Q: What does DFT (r2SCAN) give for Y₆C₃OS₂ (C2/m)?
A: The elastic stiffness constant C44 is 90.8 GPa, the elastic stiffness constant C55 is 83.8 GPa, the elastic stiffness constant C66 is 66.1 GPa, the elastic stiffness constant C15 is 10.9 GPa, the elastic stiffness constant C25 is -1.3 GPa and the elastic stiffness constant C35 is -3.1 GPa.

Task: estimate the DFT (r2SCAN) result for Ti3Mn2Pt (P4/mmm).
Answer: elastic stiffness constant C11 348 GPa, elastic stiffness constant C12 126 GPa, elastic stiffness constant C13 124 GPa, elastic stiffness constant C33 365 GPa, elastic stiffness constant C44 60.6 GPa and elastic stiffness constant C66 82.7 GPa

Q: What does r²SCAN+U give for SrMnF₆ (R-3m)?
A: The electron effective mass m* is 3.70 mₑ.

Q: What does DFT (r2SCAN) give for IrPd₂Pt₉ (P4/mmm)?
A: The average Bader volume of Ir is 14.8 Å3, the average Bader volume of Pd is 13.5 Å3 and the average Bader volume of Pt is 15.5 Å3.

Task: estimate the r²SCAN+U result for SrNi2V2O8 (I41cd).
Answer: cell volume per atom 12 Å3/atom
Experiment gives it a volume of 11.84 Å³/atom (diffraction).

Task: estimate the r²SCAN with spin–orbit coupling result for ScFe₂Pd₈ (C2/m).
Answer: magnetocrystalline anisotropy K 0.34 MJ/m³, MAE 0.17 meV per magnetic atom, magnetic anisotropy field HK 1.5 T, magnetic hardness parameter √(K/(μ₀M_s²)) 1.17, theoretical maximum energy product 62 kJ/m³ and net spin magnetization 0.56 T

Q: What does DFT (r2SCAN) give for Ba2Sr2Cu3CoO12 (Pm)?
A: The site-resolved magnetic moment (Co) is 2.17 μB.

Task: estimate the DFT (r2SCAN) result for Sc₈MgZr₂ (C2/m).
Answer: elastic stiffness constant C44 47.9 GPa, elastic stiffness constant C55 20.0 GPa, elastic stiffness constant C66 47.3 GPa, elastic stiffness constant C15 -10.5 GPa, elastic stiffness constant C25 0.0 GPa and elastic stiffness constant C35 11.3 GPa